Simulation summary

Zr3TlB5 [#166]; r2SCAN; enthalpy of formation -0.88 eV per atom
Ti9SnS16 [P-3m1]; r2SCAN; enthalpy of formation -1.49 eV per atom
Zn4B6O13 [#217], ion: Cu, by: interstitial, directions: 1; r2SCAN (on a learned potential's structures, which DFT didn't relax again where its forces were small, with any size correction from that potential's own relaxations); diffusion barrier of interstitial copper along the most favourable path 1.70 eV
KSr3Pb3Cl13 [#146]; r2SCAN; theoretical VBM–CBM gap 4.57 eV
Ga5AlO9 [#147]; HISS; theoretical electronic band gap at the HISS level 6.28 eV; theoretical excess of the smallest direct bandgap over the fundamental bandgap at the HISS level 0.22 eV
Na3O(OH) [Pnma], (100) surface; r2SCAN; E_surf 0.48 J/m^2
CsRb3V4F12 [P63/mmc]; r2SCAN+U; elongation of the Wulff shape 1.42; flatness of the equilibrium crystal shape 1; dominant facet family's share of the equilibrium crystal shape (ECS) area 39 %; Wulff-averaged surface energy 0.68 J/m^2; ΔE_f (5 nm particle) -2.971 eV per atom; sphericity of the Wulff shape 0.93
Gd8MnGa7O24 [#14]; r2SCAN; B_0 192 GPa
(1 0 1) Cu2Hg2CdBe3Al2Te10 surface [#5]; r2SCAN+rVV10; E_surf 0.46 J/m^2
ReB2-type WB2 [P63/mmc]; r2SCAN; average volume per atom 9.5 Å3/atom [observed: WB2 (P6/mmm): volume 8.03 Å³/atom (diffraction)]
Rh [#189]; r2SCAN; mass density 11.57 g/cc; cohesion energy 5.21 eV per atom; D(E_F) 1.33 per eV per atom [observed: Rh (Fm-3m): cohesive energy 5.98 eV per atom (heat of sublimation); Rh (fcc, Fm-3m): density 12.39 g/cm³ (293 K)]
ordered MgTe0.75S0.25 [#25]; r2SCAN+rVV10; average volume per atom 30.3 Å3/atom